Simulation summary

* TbTiGe in #139, no spin: r²SCAN volume 21.1 Å³ per atom [lab value: TbTiGe (P4/nmm): volume = 21.07 Å³/atom (diffraction)]
* HfMoN2 in #62: HSE volume 10.7 Å³ per atom
* ZnGa3Sb4 in #121: r²SCAN volume 28.5 Å³ per atom
* CaNi3Ga2 in #194: r²SCAN volume 15.4 Å³ per atom
* LaNi2P2 in #139: r²SCAN volume 16.0 Å³ per atom [lab value: volume = 15.47 Å³/atom (diffraction)]
* Ti3CSb in Imma: r²SCAN volume 15.1 Å³ per atom
* Mn2Sn3O8 in #12: r²SCAN+U volume 13.0 Å³ per atom
* Ba3InAs3 in #62: r²SCAN+rVV10 volume 33.3 Å³ per atom [lab value: volume = 32.86 Å³/atom (diffraction)]
* GaPSe2S2 in #14: HSE volume 28.8 Å³ per atom
* BaLaPt8B2 in #191: r²SCAN volume 17.0 Å³ per atom
* ScGa in Cmcm: r²SCAN volume 19.9 Å³ per atom [lab value: volume = 19.98 Å³/atom (diffraction)]
* fluorite UO2: r²SCAN volume 13.6 Å³ per atom [lab value: volume = 13.63 Å³/atom (diffraction)]
* Ni8GeSi7 in P-1: r²SCAN volume 12.1 Å³ per atom
* Ti3Zn2Ga in #65: r²SCAN+rVV10 volume 15.3 Å³ per atom
* SrMn2F6 in #62: r²SCAN+U volume 14.4 Å³ per atom
* Ruddlesden-Popper SrLa2Al2O7: HSE volume 12.0 Å³ per atom
* MgGa2SnN4 in #7: r²SCAN volume 12.6 Å³ per atom
* NaC3H10P2O7N·H2O in #2: r²SCAN+rVV10 volume 8.8 Å³ per atom [lab value: volume = 8.98 Å³/atom (120 K, diffraction)]
* Mo2Mn3Si in #194: r²SCAN volume 13.0 Å³ per atom
* RbCr3O8 in #12: HSE volume 16.2 Å³ per atom
* Th3MgC in #221: r²SCAN volume 26.9 Å³ per atom
* chalcopyrite ZnSnAs2 in #122: r²SCAN volume 25.3 Å³ per atom [lab value: volume = 25.04 Å³/atom (diffraction)]
* Ba6ZrS8 in #225: r²SCAN volume 33.2 Å³ per atom
* MgFeIr in #99: r²SCAN volume 14.3 Å³ per atom
* Ca3LaH8 in Pm-3m: r²SCAN volume 13.7 Å³ per atom
* MgIn2Te2Se2 in C2: r²SCAN volume 32.6 Å³ per atom
* Mn2Rh3Al in Cmmm: r²SCAN volume 13.7 Å³ per atom
* Sr2(O2)F2 in #12: HSE06+D3 volume 15.3 Å³ per atom
* Ni4O(PO4)2 in #14: r²SCAN+U volume 10.4 Å³ per atom
* L12 TiPt3: r²SCAN volume 15.1 Å³ per atom [lab value: volume = 14.80 Å³/atom (diffraction)]
* IrIn2 in #225: r²SCAN volume 21.4 Å³ per atom
* V5Ge in #131: r²SCAN+rVV10 volume 13.2 Å³ per atom